Computed values

crystal & space group & case & method & average volume per atom [Å³/atom] & experiment \\
\hline
tetragonal Al$_{2}$As$_{3}$Ga & I$\bar{4}$m2 & +1.2% biaxial strain in the (110) plane & GGA-PBEsol & 23.1 & - \\
hexagonal AgHfZn & P$\bar{6}$m2 & - & r2SCAN-L & 17.6 & - \\
HfZrGe2O8 & Cm & at 20 GPa & r2SCANh+SOC & 11.1 & - \\
tetragonal Cl$_{2}$Fr$_{2}$K$_{2}$O & I4/mmm & - & PET-MAD-S 1.6 (machine-learned potential) & 34.5 & - \\
tetragonal Co$_{4}$Si & I4/m & -1% uniaxial strain along [001] & r2SCAN meta-GGA & 10.8 & - \\
Ti4ZnAlN2 & P-6m2 & - & PET-OMat-S (machine-learned potential) & 13.3 & - \\
tetragonal Si$_{5}$Sn & I$\bar{4}$m2 & - & PET-MAD-S 1.6 (machine-learned potential) & 22.3 & - \\
V6Mo3MnCr2 & Cmmm & - & SevenNet-0 (machine-learned potential) & 13.3 & - \\
triclinic AsF$_{6}$O$_{2}$P & P$\bar{1}$ & at 2 GPa & r2SCAN+D3(BJ) & 11.7 & - \\
Ca2MgS3 & P-3m1 & - & PET-MAD-S 1.6 (machine-learned potential) & 21.2 & - \\
triclinic As$_{3}$BiSiSnZn$_{2}$ & P1 & - & r2SCAN meta-GGA & 25.4 & - \\
orthorhombic GaMgNiRu & Pmmm & - & GGA-PBEsol & 13.2 & - \\
monoclinic Co$_{3}$NiRh$_{2}$ & C2/m & - & SevenNet-l3i5 (machine-learned potential) & 12.2 & - \\
orthorhombic indium (In) & Cmcm & - & BEEF-vdW & 29.1 & In (I4/mmm): volume 25.49 Å³/atom (diffraction) \\
trigonal InMgSnZn & P3m1 & - & r2SCAN+SOC & 24.0 & - \\
tetragonal BeS$_{2}$Zn & P$\bar{4}$m2 & +1.5% uniaxial strain along [001] & optB88-vdW & 17.2 & - \\
monoclinic C$_{3}$CdN$_{6}$Sr$_{2}$ & C2/m & - & GGA-PBEsol & 15.5 & - \\
Sr4Ag & Pm-3m & - & HSE06 hybrid DFT & 51.0 & - \\
orthorhombic Au$_{2}$CsPSe$_{4}$ & I222 & at 1.5 GPa & GGA-PBEsol & 27.3 & - \\
ZrCuAl5 & P4/mmm & - & r2SCAN-L & 16.5 & - \\
monoclinic Ga$_{3}$SbSe$_{4}$Te$_{2}$ & Cm & - & PET-MAD-S 1.6 (machine-learned potential) & 29.7 & - \\
cubic AlLu & Pm$\bar{3}$m & +0.8% uniaxial strain along [001] & HSE06 hybrid DFT & 21.8 & - \\
orthorhombic germanium monosulfide & - & - & r2SCAN+rVV10 & 21.1 & volume 20.54 Å³/atom (diffraction) \\
tetragonal Mo$_{2}$PtTi$_{3}$ & P4/mmm & - & optB88-vdW & 15.8 & - \\